[HSE] rhombohedral CaMgPH (R-3m), ε_biax = +2% in the (11-20) plane (remark: without LO-TO splitting): highest Γ-point phonon frequency = 1148 1/cm
[PET-OMat-S (machine-learned potential)] monoclinic Y6In2GaP3 (C2/m), ε_biax = +0.5% in the (010) plane (remark: without LO-TO splitting): highest Γ-point phonon frequency = 303 1/cm
[EAM (force field)] orthorhombic Ni5Al3 (Cmmm), biaxially strained by +3% in the (010) plane, cell otherwise fixed (remark: without LO-TO splitting): highest Γ-point phonon frequency = 369 1/cm
[GGA-PBEsol] hexagonal IrC (P6_3/mmc) (remark: without LO-TO splitting): highest Γ-point phonon frequency = 136 1/cm
[GGA-PBEsol] orthorhombic gallium sesquioxide (Ga2O3) (Pnma) (remark: without LO-TO splitting): highest Γ-point phonon frequency = 771 1/cm; vs lab value: Ga2O3 (β, C2/m): highest zone-centre phonon = 772 cm⁻¹ (298 K, Ag(10), highest Raman-active mode)
[GGA-PBEsol] Mg4BeSe2Te3 (Imm2) (remark: without LO-TO splitting): highest Γ-point phonon frequency = 449 1/cm
[PET-OMAD-S+D3(BJ) (machine-learned potential)] tetragonal BaAgSeF (P4/nmm), uniaxially strained by +2% along [100] (remark: without LO-TO splitting): highest Γ-point phonon frequency = 265 1/cm
[PET-OMat-S (machine-learned potential)] Zr2VAl3 (R-3m), -2.4% uniaxial strain along [0001] (remark: without LO-TO splitting): highest Γ-point phonon frequency = 446 1/cm
[vdW-DF-C09] rutile germanium(IV) oxide (P4_2/mnm) (remark: without LO-TO splitting): highest Γ-point phonon frequency = 810 1/cm; vs lab value: highest zone-centre phonon = 870 cm⁻¹ (rutile, single crystal, B2g, Raman)
[r²SCAN] monoclinic lutetium disilicate (Lu2Si2O7) (C2/m), ε_biax = +1.5% in the (100) plane (remark: without LO-TO splitting): highest Γ-point phonon frequency = 1109 1/cm
[PET-OMAD-S (machine-learned potential)] orthorhombic HfNi5 (Cmmm), ε_biax = +3% in the (100) plane (remark: without LO-TO splitting): highest Γ-point phonon frequency = 253 1/cm
[r²SCAN] orthorhombic aluminum(III) oxide (Al2O3) (Cmc2_1), ε_biax = +2% in the (001) plane (remark: without LO-TO splitting): highest Γ-point phonon frequency = 1030 1/cm; vs lab value: unstrained Al2O3 (corundum, R-3c): highest zone-centre phonon = 751 cm⁻¹ (ceramic, Raman backscattering)
[PET-OMAD-S (machine-learned potential)] VTa4NbC6 (P-3m1) (remark: without LO-TO splitting): highest Γ-point phonon frequency = 692 1/cm
[HSE] VGeBi (I4mm) (remark: without LO-TO splitting): highest Γ-point phonon frequency = 250 1/cm
[HSE] tetragonal Mn2FeSi (P4/mmm), using the Mn2FeZn cell parameters (remark: doubtful: it relaxed to a cell whose proportions differ from the given one's by over 8%; without LO-TO splitting): highest Γ-point phonon frequency = 261 1/cm
[r²SCAN] Na2ZnSiTe4 (I-4) (remark: without LO-TO splitting): highest Γ-point phonon frequency = 353 1/cm
[GFN1-xTB (tight binding)] cubic Rh7Al (Fm-3m) (remark: without LO-TO splitting): highest Γ-point phonon frequency = 277 1/cm
[r²SCAN] orthorhombic Sc2Ga3N5 (Imm2) (remark: without LO-TO splitting): highest Γ-point phonon frequency = 687 1/cm
[r²SCAN] orthorhombic VMoPt4 (Pmmm), using the NbMoPt4 cell parameters (remark: without LO-TO splitting): highest Γ-point phonon frequency = 206 1/cm
[PET-MAD-S 1.6 (machine-learned potential)] monoclinic TaNbPt2 (C2/m) (remark: without LO-TO splitting): highest Γ-point phonon frequency = 253 1/cm
[r²SCAN] orthorhombic MgHgSe2 (Pmn2_1) (remark: without LO-TO splitting): highest Γ-point phonon frequency = 259 1/cm
[r²SCAN] SrAg4Sb2 (R-3m), +1% uniaxial strain along [11-20] (remark: without LO-TO splitting): highest Γ-point phonon frequency = 140 1/cm
[GFN1-xTB (tight binding)] tetragonal Al5As4Sb (I-4m2) (remark: without LO-TO splitting): highest Γ-point phonon frequency = 387 1/cm
[r²SCAN] orthorhombic InAl3P2Bi2 (Cmm2) (remark: without LO-TO splitting): highest Γ-point phonon frequency = 366 1/cm
[r²SCAN] rhombohedral ZnHg3SeTe3 (R3m) (remark: without LO-TO splitting): highest Γ-point phonon frequency = 190 1/cm
[GGA-PBEsol] tetragonal silicon(IV) sulfide, ε_biax = +1.6% in the (001) plane (remark: without LO-TO splitting): highest Γ-point phonon frequency = 540 1/cm; vs lab value: unstrained SiS2 (bulk chain structure of edge-sharing tetrahedra, Ibam): highest zone-centre phonon = 630 cm⁻¹ (Raman)
[LDA] β-zirconium monosilicide (Cmcm) (remark: without LO-TO splitting): highest Γ-point phonon frequency = 413 1/cm
[r²SCAN] tetragonal WAg2Ni (P4/mmm) (remark: without LO-TO splitting): highest Γ-point phonon frequency = 251 1/cm
[HSE] BaAg2SnS4 (I222) (remark: without LO-TO splitting): highest Γ-point phonon frequency = 354 1/cm
[HSE06+D3] trigonal hafnium tungstate (HfW2O8) (P-3m1), ε_biax = -1.6% in the (0001) plane (remark: without LO-TO splitting): highest Γ-point phonon frequency = 1098 1/cm
[HSE] tetragonal Y3RhZn2 (P4/mmm) (remark: without LO-TO splitting): highest Γ-point phonon frequency = 178 1/cm
[GGA-PBEsol] hexagonal lithium iodate (LiIO3) (P6_3), ε_biax = -0.8% in the (0001) plane (remark: without LO-TO splitting): highest Γ-point phonon frequency = 779 1/cm; vs lab value: unstrained LiIO3 (P63): highest zone-centre phonon = 848 cm⁻¹ (single crystal, E1 polar mode, Raman)